Computed values

## Ba3PbTa2O9 (space group P-3m1)
PBEsol results
remark: doubtful
cell length c: 7.799 angstrom
average distance from the Pb site to its 6 nearest neighbors: 2.430 angstrom

## HgS (space group P63mc), -0.5% biaxial strain in the (10-10) plane
PBEsol results
cell length c: 13.53 angstrom
ρ: 7.595 g cm⁻³
average nearest-neighbour interatomic distance: 2.545 angstrom
shortest center-to-vertex distance in the S coordination polyhedron: 2.544 angstrom
maximum first-shell S–neighbour separation r$_{max}$: 2.554 angstrom
(10-10) out-of-plane strain: 0.601 %
measured: unstrained HgS (cinnabar, P3121): density 8 g/cm³ (mineral, rounded specific gravity)

## SnGe (space group R-3m), biaxial ε$_∥$ = -1.5%, (11-20) plane
r2SCAN results
cell length c: 21.16 angstrom
ρ: 5.555 g cm⁻³
average nearest-neighbour interatomic distance: 2.599 angstrom
shortest center-to-vertex distance in the Ge coordination polyhedron: 2.572 angstrom
maximum first-shell Ge–neighbour separation r$_{max}$: 2.625 angstrom
(11-20) out-of-plane strain: 1.154 %

## PdPtTe2 (space group Pmmm), +3% uniaxial strain along [001]
PBEsol results
remark: doubtful
cell length c: 6.975 angstrom

## praseodymium cuprate (space group I4/mmm), -2% axial strain in the [100] direction
PBEsol results
cell length c: 11.75 angstrom
ρ: 7.638 g cm⁻³
average nearest-neighbour interatomic distance: 2.141 angstrom
shortest center-to-vertex distance in the Pr coordination polyhedron: 2.295 angstrom
maximum first-shell Pr–neighbour separation r$_{max}$: 2.608 angstrom
average Poisson strain: 0.723 %
measured: unstrained Pr2CuO4 (tetragonal, I4/mmm): a = 3.95, c = 12.17 Å

## Lu$_2$Ge$_2$O$_5$ (space group P-3m1)
PBE results
remark: doubtful
cell length c: 13.67 angstrom

## HgZn$_3$S$_4$ (space group P3m1), biaxial ε$_∥$ = -1%, (10-10) plane
PBEsol results
cell length c: 12.70 angstrom
ρ: 5.327 g cm⁻³
average nearest-neighbour interatomic distance: 2.333 angstrom
shortest center-to-vertex distance in the Hg coordination polyhedron: 2.485 angstrom
maximum first-shell Hg–neighbour separation r$_{max}$: 2.497 angstrom
(10-10) out-of-plane strain: 0.979 %

## LaIr$_3$ (space group R-3m), +3% axial strain in the [1-100] direction
r2SCAN results
cell length c: 26.48 angstrom
ρ: 15.83 g cm⁻³
measured: unstrained LaIr3 (rhombohedral PuNi3 type, R-3m): a = 5.32, c = 26.34 Å (hexagonal setting, diffraction)